Simulation summary

[r2SCAN+SOC] Ba6F2NO3 (C2/m), Cs substituting for Ba (Cs_Ba) (site 2 of 2), 1 in 18: DOS near EF (about ±0.4 eV) = 0.162 states/eV per atom
[optB88-vdW] CuLa3 (P4/mmm), (110)-oriented surface, 7.7 Å film: calculated band gap Eg = 0.00 eV
[HISS] Bi4Sc5Se (I4/mmm), (001)-oriented surface, 14.6 Å film (remark: doubtful: it includes the strain energy of another functional's geometry): surface formation energy = 0.54 J/m2
[DFT-PBEsol] Pd12Sc3Sn (P4/mmm), neutral Pd-site vacancy (V_Pd) (site 3 of 5), 32-atom cell: DOS near EF (about ±0.4 eV) = 0.601 states/eV per atom
[DFT (LDA)] C5HfTi4 (C2/m), neutral Ti-site vacancy (V_Ti) (site 2 of 2), 30-atom cell: DOS near EF (about ±0.4 eV) = 0.282 states/eV per atom
[DFT (r2SCAN)] delafossite CuInO2: B0 = 140 GPa
[DFT (LDA)] Sr2Pd3Au3Ga2 (C2/m): calculated band gap Eg = 0.00 eV
[HSEsol] SrCoNiP2 (I-4m2), (100) surface, 3.8 Å film (remark: doubtful): calculated band gap Eg = 0.57 eV
[DFT (r2SCAN)] Pt, film with its surfaces parallel to the (10-10) planes, about 10 Å thick, with Ag for the outermost Pt: WF = 4.82 eV
[SCAN+rVV10] La2TiIr4Ge3 (P-4m2), neutral Ir interstitial, 30-atom cell: DOS near EF (about ±0.4 eV) = 0.516 states/eV per atom
[DFT (LDA)] AlGaS3 (Cmc21), 2D sheet, 2 layers: IP = 6.76 eV
[hybrid DFT (HSE06)] CoNi2Ru (P-6m2), (11-20)-oriented surface, 7.6 Å film (remark: doubtful: the run may have ended in a false, metastable or unconverged electronic or spin state): magnetization M = 1.27 μB/atom
[r2SCAN+D3(BJ)] AlIn2NP2 (Imm2), (010)-oriented surface, 5.9 Å film: IP = 4.43 eV
[AM05] ζ′-Au5Sn, Ga substituting for Au (Ga_Au) (next to 9 Au and 3 Sn), 1 in 20 (remark: doubtful): DOS near EF (about ±0.4 eV) = 0.280 states/eV per atom
[SevenNet-0 (machine-learned potential)] Zn3Ga2Ge3N8 (P-4), P substituting for N (next to 1 Ga, 2 Ge and 1 Zn), 1 in 16: substitutional energy = 2.43 eV
[PET-OMAD-S (machine-learned potential)] IrRh5V2 (Amm2): Debye temperature derived from elastic moduli = 474.8 K
[r2SCAN+SOC] AuPd15Sn4 (P4/mmm), neutral antisite Pd on the Sn sublattice (Pd_Sn) (site 2 of 2), 40-atom cell, from the pure elements (remark: doubtful: it includes the strain energy of another functional's geometry): E_f = 1.93 eV
[Tersoff (force field)] OZn (R3m): volume = 11.8 Å3/atom; vs measured: OZn (P63mc): volume 11.90 Å³/atom (293 K, diffraction)
[SCAN] H5KRb4 (R-3m): calculated smallest valence-to-conduction band gap at the same k-point = 3.364 eV
[BEEF-vdW] MoTe8TiW2 (P-6m2), neutral interstitial O (O_i), 36-atom cell, from the pure elements (remark: doubtful: it includes the strain energy of another functional's geometry): E_f = -0.97 eV
[r2SCAN+rVV10] TaW3 (Immm), (010)-oriented surface, 6.7 Å film (remark: doubtful: it includes the strain energy of another functional's geometry): surface formation energy = 3.80 J/m2
[MS-B86bl] CGe2Mo2Y2 (C2/m) (remark: doubtful: it includes the strain energy of another functional's geometry): formation energy from the elements = -0.60 eV per atom
[PET-OMat-S (machine-learned potential)] Cr3NAs (I4/mcm): B0 = 185 GPa
[DFT (r2SCAN)] SrPd4Si2 (P42/mnm): formation energy from the elements = -0.72 eV per atom